First-principles data

NaHgBiF₆ (P3) was studied in DFT (PBEsol), where its length of lattice vector a equals 6.071 Å and its c equals 3.676 Å.
Within hybrid DFT (HSE06), ScAgTe₂ (001) (P4̄2₁m) (18.2 Å film) is found to have a mean distance to the closest neighbouring atom of 2.828 Å, a film thickness t from the outermost nuclear positions of 16.25 Å and a smallest interatomic separation of 2.773 Å.
The neutral palladium vacancy (14-fold site) in Pd₅Cu₅B₂ (F4̄3m) (24-atom cell) was studied in HISS, where its DOS within ~0.4 eV of E_F equals 0.209 states/eV per atom.
The (100) surface of V7W2Mo2 (C2/m) (10.8 Å film) was studied in DFT (PBEsol), where its surface energy equals 3.39 J/m2.
Within DFT (PBEsol), NbV₇Pd (Imm2) is found to have a DOS within ~0.4 eV of E_F of 1.064 states/eV per atom and a ΔH_mix relative to Nb₈Pd (I4/mmm) and V₈Pd (I4/mmm) of 14.99 meV atom⁻¹.
The neutral magnesium vacancy (14-fold site) in Mg₈LaAg₄ (I4/mmm) (52-atom cell, from the pure elements) was studied in DFT (PBEsol), where its formation energy equals 1.24 eV.
Within HISS, ZrNbNi2Ge4 (P4mm) is found to have a DOS within ~0.4 eV of E_F of 0.230 states/eV per atom, a spin polarization near the Fermi level of -3.44 % and a largest single-site spin moment (m_max) of 0.642 Bohr magnetons.
Boron incorporated on the carbon sublattice in Zr₂TiC (P6̄m2) (1 in 8) was studied in DFT (PBEsol), where its substitutional energy equals 1.16 eV.
Hf₅Ru₄Co (P4/mmm) was studied in DFT (PBEsol), where its DOS within ~0.2 eV of E_F equals 0.412 states/eV per atom.
Within WC, Mg₁₄AgIn (P4/mmm) is found to have a DOS within ~0.4 eV of E_F of 0.417 states/eV per atom.
Within DFT (r2SCAN), a neutral niobium antisite on the hafnium site in HfNbMo₂N₄ (P3m1) (32-atom cell) is found to have a DOS within ~0.4 eV of E_F of 0.474 states/eV per atom.
Tantalum on a lattice site in epsilon-iron (1 in 36) was studied in SevenNet-l3i5 (machine-learned potential) (remark: doubtful: it relaxed to a cell whose proportions differ from the given one's by over 8%), where its substitutional energy equals -0.46 eV.
Within DFT (r2SCAN), CoAu₃Cu₂Sn₆ (C2/m) is found to have a V/N of 20.3 Å^3/atom.
BaMo₂F₈ (010) (Immm) (12.5 Å film) was studied in r2SCAN+D3(BJ) (remark: not the ground state), where its calculated bandgap energy equals 1.96 eV.
Sb2TeSeBr2 (Pm) was studied in HSE06+D3, where its density ρ equals 5.278 g/cm3, its mean distance to the closest neighbouring atom equals 2.837 Å, its average distance from Te to its 3 nearest neighbors equals 2.951 Å and its average distance from Se to its 3 nearest neighbors equals 2.763 Å.
Hf4NbS10 (C2/m) was studied in HSE12s, where its calculated bandgap energy equals 0.00 eV.
Within hybrid DFT (HSE06), the (110) surface of HfPt2Au (P4/mmm) (4.9 Å film) (remark: doubtful: it includes the strain energy of another functional's geometry) is found to have a surface energy of 1.36 J/m2.
The neutral ruthenium vacancy in RuRhCo (I4mm) (27-atom cell) was studied in DFT (r2SCAN), where its DOS within ~0.4 eV of E_F equals 1.140 states/eV per atom, its spin polarization near the Fermi level equals -7.80 % and its largest single-site spin moment (m_max) equals 2.079 Bohr magnetons.
CsLuTe₂ (R3̄m) was studied in EV93, where its conduction-band effective mass equals 0.46 mₑ.
Germanium incorporated on the antimony sublattice (5-fold site) in Ca₂Rh₄InSb₃ (C222) (1 in 9) was studied in r2SCAN+SOC, where its DOS within ~0.4 eV of E_F equals 0.547 states/eV per atom.
Within PET-OMat-S (machine-learned potential), Rh3CoGa4 (P4/mmm) (remark: without LO-TO splitting) is found to have a highest-frequency Γ mode without LO–TO splitting of 234 1/cm.
Within DFT (PBEsol), alpha-quartz germania is found to have a V/N of 13.6 Å^3/atom. Experimentally, it has a volume of 13.53 Å³/atom (diffraction).
Within mBEEF, Li₂UN₂ (112̄0) (P3̄m1) (6.9 Å film) is found to have a DOS within ~0.2 eV of E_F of 0.429 states/eV per atom, a spin polarization near the Fermi level of 98.58 % and a largest single-site spin moment (m_max) of 1.929 Bohr magnetons.
Br substituting for N in WC-type MoN (P-6m2) (5.56% Br) was studied in PBEsol+DMFT, where its largest screened d-shell local moment in the paramagnetic phase equals 0.111 Bohr magnetons and its largest instantaneous d-shell moment m_inst equals 1.732 Bohr magnetons.